DFT results

crystal & space group & system & method & result & experimental value \\
\hline
ordered ScAsS₀.₅Te₂.₅ & #160 & - & HSE06 hybrid DFT & computed smallest direct gap 1.271 eV & - \\
Ca₂SrAs₂ & #164 & - & DD-r2SCANH & computed smallest direct gap 2.845 eV & - \\
KAcSe₂ & #166 & at the lattice parameters of AcTlSe₂ & r2SCAN meta-GGA & computed smallest direct gap 3.130 eV & - \\
Zn₂MgSe₃ & #157 & - & HSE06 hybrid DFT & computed smallest direct gap 2.698 eV & - \\
ordered CaSe₀.₂₅Te₀.₇₅ & #65 & uniaxially strained by -1.5% along [010] & HSE12s & computed smallest direct gap 2.299 eV & - \\
Cd₃LiRbO₄ & #8 & +1% [010] uniaxial strain, lateral dimensions fixed & HSE06 hybrid DFT & computed smallest direct gap 2.065 eV; energy relative to the unstrained cell 0.553 meV/atom; uniaxial stress, positive in tension 1.129 GPa & - \\
AlBN₂ & #160 & 1.5 GPa & B1WC & computed smallest direct gap 5.281 eV & - \\
ordered Sc₀.₂₅In₀.₂₅Al₀.₅N & #12 & biaxially strained by +1% in the (001) plane & LAK & computed smallest direct gap 2.648 eV & - \\
Lu₂BaS₄ & #227 & - & RS-DDH & computed smallest direct gap 4.179 eV & - \\
Na2OsZnC6N6 & Fm-3m & - & r2SCAN meta-GGA & computed smallest direct gap 3.489 eV & - \\
AuCaSrAs & #216 & - & TASK & computed smallest direct gap 1.431 eV & - \\
rutile germanium dioxide & #136 & uniaxially strained by +1% along [001] & QSGW & computed smallest direct gap 5.148 eV & unstrained GeO2 (rutile, P42/mnm): band gap 4.68 eV \\
HgZn2S3 & Imm2 & - & M06-2X & computed smallest direct gap 4.722 eV & - \\
HfAg₂LiNaS₄ & #111 & biaxially strained by +2% in the (001) plane & GW (G0W0@r2SCAN) & computed smallest direct gap 3.807 eV & - \\
ordered Cd₀.₂₅Hg₀.₂₅Zn₀.₅O & #160 & - & HSE06 hybrid DFT & computed smallest direct gap 0.483 eV; hole mass (harmonic mean over directions) 0.531 m_e & - \\
ScZnAlO4 & R3m & -3.6% uniaxial strain along [0001] & mBJ & computed smallest direct gap 5.051 eV & - \\
CdRb₃H₅ & #140 & under biaxial strain of +2.4% in the (001) plane, other dimensions fixed & revM06 & computed smallest direct gap 5.723 eV & - \\
Na2MgZrSe4 & P2/m & - & vdW-DF-cx & computed smallest direct gap 0.695 eV & - \\
Rb2HfF6 & P-3m1 & - & DD-r2SCANH & computed smallest direct gap 13.11 eV & - \\
Al₂InN₃ & #164 & - & r2SCAN meta-GGA & computed smallest direct gap 3.523 eV & - \\
MgO & Pm-3n & - & evGW0@r2SCAN & computed smallest direct gap 5.621 eV & MgO (magnesia, Fm-3m): band gap 7.8 eV \\
ordered KMgP₀.₅Sb₀.₅ & #99 & - & GGA-PBEsol & computed smallest direct gap 1.208 eV & - \\
ordered Ge₀.₅Si₀.₅O₂ & #65 & biaxially strained by -3% in the (001) plane & HSE06 hybrid DFT & computed smallest direct gap 5.771 eV & - \\
Ba₂OTe & #129 & - & MS-B86bl & computed smallest direct gap 2.229 eV & optical gap 2.93 eV (for light polarised perpendicular to c, at an unstated temperature, by optical absorption, on a thin flake of a single crystal) \\
LaTaO4 & Cmc21 & +1% uniaxial strain along [010] & r2SCAN meta-GGA & computed smallest direct gap 4.029 eV & - \\
W₃Ge₂Si₄ & #21 & - & HSE06 hybrid DFT & computed smallest direct gap 0.911 eV & - \\
Sc₂B₂AlN₅ & #160 & - & HSE06 hybrid DFT & computed smallest direct gap 2.607 eV & - \\
GaAl3N4 & P3m1 & +2.4% uniaxial strain along [0001], other dimensions held & DD-r2SCANH & computed smallest direct gap 5.133 eV & Al0.75Ga0.25N (alloy, wurtzite, P63mc): band gap 5.25 eV (film, 300 K, deep-UV photoluminescence) \\
GaAl3P3Sb & Cm & at 4 GPa & HSE06 hybrid DFT & computed smallest direct gap 1.129 eV & - \\
half-Heusler BiCoZr & - & uniaxially strained by +1% along [110] & HLE17 & computed smallest direct gap 1.521 eV & - \\
Tl₂SeSO₅ & #1 & at the lattice parameters of Cs₂SeSO₅ & HSE06 hybrid DFT & computed smallest direct gap 4.572 eV & - \\
ordered CdS₀.₅Se₀.₅ & #122 & - & HSE06 hybrid DFT & computed smallest direct gap 1.753 eV & - \\